| formula | space group | case | method | remark | result | expt. |
|---|---|---|---|---|---|---|
| C49 zirconium disilicide | - | Ga at the Si position (GaSi) (next to 4 Si and 4 Zr), +1.2% (001) epitaxial strain, dopant fraction 1/20 | r²SCAN | doubtful: it includes the strain energy of another functional's geometry | energy of substitution -0.1 eV | - |
| tetragonal Cu2TiZr(110) surface | P4/mmm | thickness t = 4.4 Å | PBE | - | E_surf 1.7 J m⁻² | - |
| monoclinic WMoIr2O10 | Cm | - | PBEsol | - | avg. distance from Mo to its 6 NNs 1.932 Å; avg. distance from W to its 6 NNs 1.930 Å | - |
| 1T-tin(IV) sulfide | - | sheet, 2-layer-thick film | PBEsol+D3(BJ) | - | E_vac − E_VBM 6.6 eV | SnS2 (P-3m1): ionisation energy 6.44 eV (single crystal, 300 K, slight surface contamination, possible band bending, XPS) |
| hexagonal SrBaH3NO6 | P-6 | - | PBEsol | - | ε(0) 10 | - |
| AlBNAs | R3m | (11-20) surface, 4.9 Å film | PBEsol | - | E_vac − E_VBM 4.9 eV | - |
| trigonal HfSnS2Te2 | P3m1 | - | PBE | - | density of states within about 0.4 eV of the Fermi energy 0.301 states/eV per atom | - |
| corundum-type rhodium sesquioxide(0001) surface | - | thickness t = 4.7 Å | PBE | - | E_surf 1.1 J m⁻² | - |
| Zn5Se4Te | I-4m2 | (100) surface, 8.1 Å film | PBEsol | - | conduction band minimum below the vacuum level 3.8 eV | - |
| hexagonal aluminum diboride | P6/mmm | Zn at the Al position (ZnAl), 1 in every 18 substituted | PET-OMat-S (machine-learned potential) | - | energy of substitution 0.9 eV | - |
| orthorhombic VFeLiO4 | Cmcm | - | LDA | doubtful: it includes the strain energy of another functional's geometry | formation enthalpy -2.4 eV per atom | - |
| Cs3HF2 | Immm | (001) surface, 12.8 Å film | PBEsol+D3(BJ) | - | E_vac − E_VBM 3.2 eV | - |
| monoclinic Ge2Si4C | Cm | Mg at the Si position (MgSi) (site 1 of 8), 1 in every 16 substituted | LDA | - | lattice parameter a 12.32 Å; length of lattice vector b 3.516 Å; c-axis length 11.21 Å; average distance from the dopant site to its nearest neighbor 2.081 Å; relative change in volume per atom 0.925 % | - |
| orthorhombic MoWO6 | Amm2 | - | rev-vdW-DF2 | - | atomic volume 13 Å³ per atom | - |
| tetragonal MgCaF4 | P4/mmm | Sc at the Ca position (ScCa), 1 in every 4 substituted | r²SCAN | - | energy of substitution 1.8 eV | - |
| orthorhombic MoWS4 | Pmmn | sheet, 1-layer | HSE06@PBE | - | conduction band minimum below the vacuum level 3.6 eV | - |
| monoclinic PdPtSe4(010) surface | P2_1/c | thickness t = 11.6 Å | LDA | - | workfunction 5.2 eV | - |
| tetragonal Cu2BaO2 | I4_1/amd | - | PBE+U | - | electron band mass 0.37 mₑ | - |
| rhombohedral Al2PAs(11-20) surface | R3m | thickness t = 6.0 Å | PBE | - | E_vac − E_VBM 5.4 eV | - |
| rhombohedral GaIn3O6 | R3 | neutral In-site vacancy (VIn) (site 1 of 3), 40-atom supercell | AM05 | - | total magnetic moment per cell 2.999 Bohr magnetons; largest on-site spin moment 0.381 Bohr magnetons | - |
| trigonal Pb6SSe3Te2 | P3m1 | In at the Pb position (InPb) (site 6 of 6), 1 in every 18 substituted | r²SCAN | - | energy of substitution 0.7 eV | - |
| orthorhombic PtCo2Fe | Pmmm | - | r²SCAN+rVV10 | - | density of states within about 0.4 eV of the Fermi energy 0.842 states/eV per atom; spin polarisation near the Fermi level -68.70 %; largest on-site spin moment 2.948 Bohr magnetons | - |
| orthorhombic PtCoSi2(010) surface | Pmc2_1 | thickness t = 17.7 Å | PBE | - | workfunction 4.6 eV | - |
| monoclinic PdAg3Co10 | Pm | - | MACE-MPA-0 (machine-learned potential) | - | B0 157 GPa | - |
| Laves phase Bi2K | - | neutral O interstitial (O_{i}), 24-atom supercell | PBEsol | doubtful: the k-mesh, or the interpolation on it, may be too coarse | density of states within about 0.4 eV of the Fermi energy 0.311 states/eV per atom | - |
| 3R-CuLaO2(11-20) surface | - | thickness t = 5.8 Å | HSE06 | - | calculated VBM–CBM gap 3.0 eV | - |
| orthorhombic ScYB4 | Pmmm | - | PBEsol | - | density of states within about 0.4 eV of the Fermi energy 0.318 states/eV per atom; enthalpy of mixing ΔH_mix from the P6/mmm end members YB2 and ScB2 28.85 meV per atom | - |
| tetragonal AlPt(110) surface | P4/mmm | thickness t = 18.1 Å | LDA | doubtful: it includes the strain energy of another functional's geometry | E_surf 1.3 J m⁻² | - |
| 4H-copper | P6_3/mmc | - | PBE | - | atomic volume 12 Å³ per atom | Cu (Fm-3m): volume 11.81 Å³/atom (diffraction) |
| monoclinic Pd3PtSiGe3 | Pm | neutral interstitial Ge (Ge_{i}), 32-atom supercell | PBE | - | density of states within about 0.4 eV of the Fermi energy 0.310 states/eV per atom | - |
| YCI | - | sheet | PBE | - | lattice parameter a 3.902 Å; length of lattice vector b 7.315 Å; distance between the outermost atomic planes 6.953 Å | - |
| hexagonal MoTiSe4 | P-6m2 | vanadium at the Mo position, 1 in every 4 substituted | GFN1-xTB (tight binding) | doubtful: it relaxed to a cell whose proportions differ from the given one's by over 8% | density of states within about 0.4 eV of the Fermi energy 0.803 states/eV per atom | - |